First-principles data

When the (2 1 0) Mn2P surface (Pnma, #62) is calculated with RPBE, the adsorption energy of intact N2 (RPBE) is -0.58 eV.
When the (1 0 -1) Nb4S4Ta surface (Pm, #6) is calculated with DFT (r2SCAN), the adsorption energy of intact H2 (r²SCAN) is -0.50 eV.
When Al3O3(PO4) (P21/c) is calculated with hybrid DFT (HSE06), the calculated E_g^dir is 6.77 eV.
We ran r2SCAN+D4 on 2H-S2W and found that its average volume per atom is 18 Å^3/atom. Experiment gives it a volume of 17.68 Å³/atom (diffraction).
When CsCuS2TeU (Cmcm, #63) is calculated with r2SCAN+rVV10, the density ρ is 5.66 g/cm³, the decomposition energy (negative if stable) is 33 meV atom⁻¹ and the atomisation energy per atom is 4.56 eV per atom.
We ran DFT (r2SCAN) on Ge2Hf7N8Ti2 (P-6m2, #187) and found that its incompressibility is 227 GPa.
When the (10-11) ternary skutterudite Ge3Rh2Se3 surface (R-3, #148) is calculated with r2SCAN+rVV10, the surface formation energy is 1.1 J m-2.
When Cs2CuRbS4TeW (P21/m, #11) is calculated with r2SCAN+rVV10, the shear modulus is 6 GPa and the Young's modulus E is 15 GPa.
When MoPtSi (Pnma) is calculated with DFT (r2SCAN), the E_form is -0.5 eV per atom.
When MgN2W (R3m, #160) is calculated with DFT (r2SCAN), the density ρ is 10.02 g/cm³, the decomposition energy (negative if stable) is 42 meV atom⁻¹ and the atomisation energy per atom is 5.85 eV per atom.
We ran DFT (r2SCAN) on Ga4I4MgSnTe4 (P3m1, #156) and found that its density ρ is 4.91 g/cm³, its decomposition energy (negative if stable) is 20 meV atom⁻¹ and its atomisation energy per atom is 2.79 eV per atom.
When delafossite CuAlO2 (R-3m) is calculated with DFT (PBEsol), the incompressibility is 182 GPa. When it is measured, the bulk modulus is 200 GPa (high-pressure X-ray diffraction).
When Mo2P (Pnma, #62) is calculated with DFT (r2SCAN), the average volume per atom is 15 Å^3/atom.
When AsCo2Sc (Fm-3m, #225) (compare: mixture) is calculated with RPBE, the GGA-RPBE atomic volume is 13.75 Å^3/atom, the RPBE enthalpy of formation ΔH_f at 0 K is -0.337 eV per atom and the largest atomic magnetic moment calculated with the RPBE functional is 1.11 μB.
We ran DFT (r2SCAN) on the (0 0 1) Al2Ca4GaO10Sc surface (P21/c, #14) and found that its surface formation energy is 1.4 J m-2.
When B3GaHf3Pb2 (P321, #150) is calculated with DFT (PBEsol), the incompressibility is 122 GPa.
When BCuHf2Te2 (P3m1, #156) is calculated with DFT (r2SCAN), the shear modulus is 46 GPa and the Young's modulus E is 120 GPa.
When the (1 1 -1) As4Li7V surface (C2/c, #15) is calculated with r2SCAN+rVV10, the surface formation energy is 0.8 J m-2.
When Ca4Se5Sn (I4/m, #87) is calculated with r2SCAN+rVV10, the shear modulus is 34 GPa and the Young's modulus E is 84 GPa.
When the (0 0 1) Te4Th surface (P4/nbm, #125) is calculated with DFT (r2SCAN), the ionization potential is 5.5 eV.
When Ba2InScSe5 (Cmc21, #36) is calculated with the study of doping limits (r2SCAN+rVV10, against HSE06's band edges), the p-type pinning energy relative to the VBM is -0.20 eV and the n-type Fermi-level pinning position below the conduction band edge is 0.11 eV.
We ran DFT (r2SCAN) on the (0 1 0) ordered Ta1.5Nb0.5Si surface (Cmmm, #65) and found that its surface formation energy is 3.0 J m-2.
We ran DFT (r2SCAN) on Ga8Pd3Sm3 (Immm, #71) and found that its incompressibility is 100 GPa.
When the (1 1 -1) Dy2O4 surface (C2/m, #12) is calculated with DFT (r2SCAN) (remark: 4f levels left out), the ionization potential is 5.6 eV.
We ran DFT (r2SCAN) on NaLaZr2O6 (Pmc21) (elements: metals) and found that its formation energy E_f of the most favorable swap defect between two different elements is 0.91 eV.
We ran DFT (r2SCAN) on CoTe (R3m, #160) and found that its average volume per atom is 19 Å^3/atom.
We ran DFT (r2SCAN) on La5Ge3 (P63/mcm) and found that its maximum local moment m_max is 0.14 μB and its absolute spin polarisation at the Fermi level is 26 %.
When the (0 0 1) Ge2Ir3Li surface (Pnma, #62) is calculated with DFT (r2SCAN), the WF is 4.1 eV.
When the (2 2 1) B2 HfNi surface (non-spin-polarized) is calculated with DFT (r2SCAN), the WF is 3.5 eV.
When Co2KS2 (I4/mmm, #139) is calculated with DFT (r2SCAN) (remark: the magnetic order is undecided), the maximum local moment m_max is 2.20 μB, the magnetisation μ_0M is 0.00 T, the absolute spin polarisation at the Fermi level is 0.00 % and the energy of the lowest non-ferromagnetic order relative to the ferromagnetic state is -1 meV per magnetic atom.
When FeGdMg11O36Si11 (Pm, #6) is calculated with DFT (r2SCAN) (remark: the magnetic order is undecided), the energy of the lowest non-ferromagnetic order relative to the ferromagnetic state is 0.0 meV per magnetic atom.
When the (131) surface of LiMgZn12AlGeF32 (P1) is calculated with r2SCAN+rVV10, the surface formation energy is 0.7 J m-2.